DFT results

* Mn₂TlSbTe (P4mm): r²SCAN max. atomic moment 4.17 μB, magnetization 0.00 T, energy change from FM to the most stable non-FM ordering -331 meV per magnetic atom
* lanthanum niobium fluoride (LaNbF₈) (Cccm): HSE calculated minimum vertical gap between the valence and conduction bands 6.24 eV
* cesium tantalum selenide (Cs₃TaSe₆) (P1): r²SCAN magnetization M 0.0 μ_B/atom
* calcium cobalt oxide (Ca₄CoO₅) (R3̄m): r2SCAN+U+rVV10 formation energy per atom -2.9 eV/atom
* UPdAs (P63/mmc): r²SCAN (remark: the magnetic order is undecided) max. atomic moment 2.64 μB, magnetization 0.00 T, magnitude of the spin polarisation P at the Fermi energy 0.0 %, energy change from FM to the most stable non-FM ordering -1 meV per magnetic atom
* yttrium copper gallium oxide (YCu₃Ga₄O₁₂) (Im3̄): r²SCAN volume per atom 10 A^3/atom
* Li2SiF6 (P42/mnm): HSE magnetization M 0.0 μ_B/atom
* strontium copper manganese oxide (SrCuMn₂O₆) (Cmmm): r2SCAN+U calculated density 5.52 g cm⁻³
* CaC2 (Cmc21): r²SCAN volume per atom 16 A^3/atom [measured: CaC2 (P-1): volume = 16.32 Å³/atom (diffraction)]
* RhSn (Pm-3m): GGA-PBE volume per atom 17 A^3/atom [measured: RhSn (P213): volume = 16.90 Å³/atom (diffraction)]
* Zr2CuCd (Fm-3m): GGA-PBE magnetization M 0.0 μ_B/atom
* LiCaC₂N (Cm), gap: HSE06, wavelength: 589, thickness: 500: r²SCAN calculated E_P at the smallest direct gap 0.35 eV
* manganese zinc arsenide (Mn₂ZnAs₄) (Fd3̄m): r²SCAN magnetization M 0.8 μ_B/atom
* potassium vanadium fluoride (KVF₃) (P6₃/mmc): GGA-PBE magnetization M 0.0 μ_B/atom
* lanthanum silver fluoride (LaAg₃F₁₂) (R3): r²SCAN F₂ release energy 1.06 eV per molecule, mass loss as F₂ in the first decomposition step 2.8 %
* silver fluoride (AgF₃) (C222₁), spin polarisation off: r²SCAN volume per atom 14 A^3/atom
* rubidium protactinium selenide (RbPaSe₃) (Pnma): r2SCAN+rVV10 magnetization M 0.0 μ_B/atom
* Sr2CuUO6 (P4/mmm): HSE bandgap calculated with the HSE06 hybrid functional 2.71 eV
* LaB₃O₆ (P2₁): r²SCAN volume per atom 9 A^3/atom [measured: LaB3O6 (C2/c): volume = 10.60 Å³/atom (diffraction)]
* zinc manganese oxide (ZnMn₄O₅) (I4̄m2): r2SCAN+U volume per atom 13 A^3/atom
* RbNa₂BP₂ (I4/mmm): r2SCAN+rVV10 calculated density 2.18 g cm⁻³, energy relative to the most stable decomposition products 9 meV per atom, E_coh per atom 3.25 eV/atom
* BaPd3Pb2 (P6/mmm), no spin: r²SCAN formation energy per atom -0.5 eV/atom
* As2TeSe2 (P1): r2SCAN+D4 formation energy per atom 0.0 eV/atom
* CuWPN₄ (I4̄): GGA-PBE calculated minimum vertical gap between the valence and conduction bands 0.80 eV